Simulation summary

Formula; Symmetry; Case; Theory; Remark; Result; observed
monoclinic Pt3NiSi4; P2_1/m; (010)-oriented surface, 3.5-Å-thick slab; r2SCAN meta-GGA; -; N(E) within ~0.2 eV of E_F 0.363 states/eV per atom; -
Sc3CuS3Te2; P-62m; -; MACE-MPA-0 (machine-learned potential); -; "polycrystalline shear modulus in the Voigt-Reuss-Hill approximation 4.33 GPa; E_Hill 12.53 GPa; elastic tensor component C11 53.02 GPa; elastic tensor component C12 44.68 GPa; elastic tensor component C13 31.01 GPa; elastic tensor component C33 41.27 GPa"; -
AlCo; P-6m2; (11-20) surface, 5.4 Å film; DFT (PBE); -; "N(E) within ~0.2 eV of E_F 0.942 states/eV per atom; DOS spin polarization near E_F -37.85 %; maximum local spin moment 1.115 μ_B"; -
monoclinic LiAuO2; C2/c; -; r2SCAN meta-GGA; -; "theoretical largest gap near E_F 1.602 eV; theoretical E_LUMO − E_HOMO 1.602 eV"; -
tetragonal ordered Sc0.5In0.5N; P4/mmm; (110)-oriented surface, 9.1-Å-thick slab; DFT (PBEsol); -; electron affinity χ 3.79 eV; -
orthorhombic silicon carbide; Pmma; -; r2SCAN meta-GGA; -; N(E) within ~0.2 eV of E_F 0.124 states/eV per atom; -
PdF4; I41md; (110) surface, 9.3 Å film; SevenNet-0 (machine-learned potential); -; E_surf 0.32 J/m²; -
cubic InSn; Pm-3m; Ge dopant on an In site (Ge_{In}), substitution level 1/16; revPBE+D3(BJ); doubtful: it includes the strain energy of another functional's geometry; substitution energy 0.24 eV; -
triclinic Pb7S5Te2; P-1; Cu dopant on a Pb site (Cu_{Pb}) (next to 5 S and 1 Te), substitution level 1/14; DFT (PBEsol); -; substitution energy 1.54 eV; -
Li2AuAlAs2; R3m; neutral Au-on-Al antisite, 24-atom cell; DFT (PBEsol); -; "average outward breathing displacement of the defect's nearest neighbours 0.067 angstrom; largest host-atom relaxation distance 0.240 angstrom"; -
hcp cobalt; P6_3/mmc; -; r2SCAN meta-GGA; -; "N(E) within ~0.4 eV of E_F 0.797 states/eV per atom; DOS spin polarization near E_F -69.29 %; maximum local spin moment 1.738 μ_B"; ordered moment 1.71 μB (powder, for Co)
Ge3Si5; R3m; Bi substituting for Ge (site 2 of 3), 1 in 12; DFT (PBEsol); -; "unit-cell parameter a 3.924 angstrom; cell length c 38.45 angstrom; average bond length at the dopant site (4 nearest neighbors) 2.650 angstrom; relative variation of the volume per atom 1.976 %"; -